Calculated properties

ordered Sn0.125Si0.875C (P3m1, No. 156), biaxial ε∥ = +1.2%, (0001) plane by r2SCAN meta-GGA → cell volume per atom 11.2 Å³ per atom
Ba1 Bi1 Hf1 Na1 O6 (F-43m, No. 216), uniaxial [110] strain of -0.75% by r2SCAN meta-GGA → cell volume per atom 14.2 Å³ per atom
Ni3 Pd3 Sn2 (Pm, No. 6) by WC → cell volume per atom 14.3 Å³ per atom
Co4 La1 P4 Y1 (C2/m, No. 12), biaxial ε∥ = +2%, (001) plane by SevenNet-0 (machine-learned potential) → cell volume per atom 15.0 Å³ per atom
KIn2CP (P4mm) by DFT (PBEsol) → cell volume per atom 25.0 Å³ per atom
B1 Ga1 N1 P1 (Pmn2_1, No. 31) by r2SCAN meta-GGA → cell volume per atom 11.7 Å³ per atom
lanthanum tantalate (LaTaO4) (P-4m2, No. 115) by r2SCAN meta-GGA → cell volume per atom 12.5 Å³ per atom; vs measured: LaTaO4 (Cmc21): volume 13.61 Å³/atom (diffraction)
Ir7 Pt1 (Cmmm, No. 65), biaxial ε∥ = -1.2%, (010) plane by PET-OMAD-S (machine-learned potential) → cell volume per atom 13.9 Å³ per atom
CdHgTe2 (Pmc21), +2.4% uniaxial strain along [100] by PET-OMAD-S (machine-learned potential) → cell volume per atom 34.6 Å³ per atom
indium arsenide (InAs) (Pmmn, No. 59) by DFT (PBE) → cell volume per atom 23.5 Å³ per atom; vs measured: InAs (F-43m): volume 27.79 Å³/atom (diffraction)
Ga2 Ge1 Mg1 N4 (I-4, No. 82), biaxial ε∥ = +1.5%, (110) plane by DFT (PBEsol) → cell volume per atom 11.8 Å³ per atom
ordered Ge0.25Si0.75 (Pmm2, No. 25), 4 GPa by r2SCAN meta-GGA → cell volume per atom 19.9 Å³ per atom
Al1 Ga2 N3 (P3m1, No. 156), biaxial ε∥ = -1.2%, (10-10) plane by PET-OMAD-S (machine-learned potential) → cell volume per atom 10.9 Å³ per atom
Sr2TiNbO6 (I4/m) by SevenNet-0 (machine-learned potential) → cell volume per atom 12.9 Å³ per atom
CsRb (P4/mmm) by DFT (PBE) → cell volume per atom 101.8 Å³ per atom
Cu1 In1 Se1 (Cmme, No. 67) by SevenNet-l3i5 (machine-learned potential) → cell volume per atom 32.1 Å³ per atom; vs measured: Cu1 In1 Se1 (F-43m): volume 16.16 Å³/atom (diffraction)
cubic perovskite strontium stannate by RPBE → cell volume per atom 14.5 Å³ per atom; vs measured: SrSnO3 (Pnma): volume 13.07 Å³/atom (diffraction)
As1 In2 N1 (P-4m2, No. 115) by r2SCAN meta-GGA → cell volume per atom 21.2 Å³ per atom
Al2 Be2 Ni1 Zn1 (Pm, No. 6), 12 GPa by PET-OMAD-S (machine-learned potential) → cell volume per atom 11.7 Å³ per atom
Cd4 S3 Te2 Zn1 (I4mm, No. 107) by DFT-LDA → cell volume per atom 21.8 Å³ per atom
rubidium iron molybdate (RbFeMo2O8) (P-3m1, No. 164) by PBE+U → cell volume per atom 18.6 Å³ per atom
Mo3InTe3 (P63/m) by DFT-LDA → cell volume per atom 23.8 Å³ per atom
Ag2Se (Fm-3m) by r2SCAN meta-GGA → cell volume per atom 21.8 Å³ per atom; vs measured: Ag2Se (P212121): volume 19.86 Å³/atom (290 K, diffraction)
Al3 As2 Sb1 (Cm, No. 8), biaxial ε∥ = +2%, (001) plane by PET-MAD-S 1.6 (machine-learned potential) → cell volume per atom 25.6 Å³ per atom
L11 PtPd (R-3m, No. 166), 3 GPa by EAM (force field) → cell volume per atom 14.6 Å³ per atom
tetragonal WO3 (P4/ncc) by DFT (PBEsol) → cell volume per atom 13.6 Å³ per atom; vs measured: volume 13.74 Å³/atom (diffraction)
hexagonal iron telluride (P6_3/mmc, No. 194) by DFT (PBE) → cell volume per atom 18.5 Å³ per atom; vs measured: volume 17.67 Å³/atom (diffraction)
delta-V2O5 (C2/c) by SevenNet-0 (machine-learned potential) → cell volume per atom 10.7 Å³ per atom; vs measured: V2O5 (Pmmn): volume 12.65 Å³/atom (diffraction)
Ca1 Cd2 O4 Zn1 (Cm, No. 8) by MACE-MPA-0 (machine-learned potential) → cell volume per atom 15.9 Å³ per atom
fluorite-type tin dioxide by r2SCAN meta-GGA → cell volume per atom 10.9 Å³ per atom; vs measured: SnO2 (P42/mnm): volume 11.92 Å³/atom (diffraction)
AuZn (R-3m) by PBE+D4 → cell volume per atom 15.8 Å³ per atom; vs measured: AuZn (Pm-3m): volume 16.23 Å³/atom (diffraction)
ordered Hf0.5Ti0.5C (Pmmn, No. 59) by DFT (PBE) → cell volume per atom 11.5 Å³ per atom